MACE-MPA-0 (machine-learned potential) run on Fe1 O6 Pb2 Sn1 [P4/mmm] finished: lowest zone-center optical phonon frequency (negative if imaginary) = -115.8 cm-1
LDA run on Ge3 Ta4 [C2/m] finished: mean atomic volume = 17.0 A^3/atom
PBE run on Mo1 N2 Zr1 [P6̄m2], -1% axial strain in the [11̄00] direction finished: electronic density of states near the Fermi level (within about 0.2 eV) = 0.479 states/eV per atom, average vF = 2.547 10⁵ m/s, total energy per atom referenced to zero strain = 1.055 meV atom⁻¹, uniaxial normal stress (compression negative) = -3.369 GPa
PBE run on Ga1 Ni5 Zn4 [P4/m], -2.4% axial strain in the [001] direction finished: mean atomic volume = 12.1 A^3/atom
LDA run on Ge2Sc2Te5 [P-3m1], -1% biaxial strain in the (0001) plane finished: total energy per atom referenced to zero strain = 1.670 meV atom⁻¹, average in-plane normal stress (+ tensile, − compressive) = -0.968 GPa
PBEsol run on Ba2Sn2Se3Te3 [P-6m2] finished: enthalpy of formation = -0.79 eV/atom
PBE run on Ga1 In1 S2 [R3m] finished: hole effective mass mh* harmonically averaged over directions = 0.297 m_e
LDA run on C14 Laves phase TiFe₂ [P6₃/mmc], biaxial ε∥ = -2.4%, (0001) plane finished: mean atomic volume = 11.1 A^3/atom; vs expt.: unstrained TiFe2 (P63/mmc): volume 12.89 Å³/atom (diffraction)